{"formula": "hexagonal ScN", "sg": "P63/mmc", "xc": "SevenNet-l3i5 (machine-learned potential)", "formation energy per atom [eV per atom]": -1.6, "expt.": "ScN (Fm-3m): formation enthalpy = -75 kcal/mol (298 K)"}
{"formula": "vacancy-ordered double perovskite Cs2TeCl6", "sg": "Fm-3m", "xc": "DFT (LDA)", "computed bandgap [eV]": 2.6, "expt.": "optical gap = 2.51 eV (powder, optical absorption edge)"}
{"formula": "monoclinic In2Al4Sb3As3", "sg": "Cm", "xc": "MACE-MPA-0 (machine-learned potential)", "formation energy per atom [eV per atom]": -0.2}
{"formula": "O3-NaRhO2", "case": "+1.5% biaxial strain in the (0001) plane", "xc": "DFT-PBEsol", "static εr": 11}
{"formula": "orthorhombic K4ZnP2", "sg": "C2221", "case": "+4.5% biaxial strain in the (001) plane, other dimensions held", "xc": "DFT (r2SCAN)", "average nearest-neighbour interatomic distance [Å]": 2.907, "smallest first-neighbour distance of zinc [Å]": 2.203, "longest Zn bond length in the first coordination shell [Å]": 2.203}
{"formula": "InAl3O6", "sg": "Cm", "case": "+1% biaxial strain in the (001) plane", "xc": "DFT-PBE", "remark": "doubtful", "hole effective mass (harmonic mean over directions) [m_e]": 3.428}
{"formula": "tetragonal ZrMoC2", "sg": "P4/mmm", "xc": "revPBE", "density of electronic states g(E) within roughly 0.2 eV on either side of the Fermi level [states/eV per atom]": 0.440, "mean magnitude of the group velocity on the Fermi surface [10⁵ m/s]": 6.076}
{"formula": "HfMoTiN3", "sg": "Imm2", "xc": "vdW-DF-C09", "atomic volume [Å3/atom]": 10}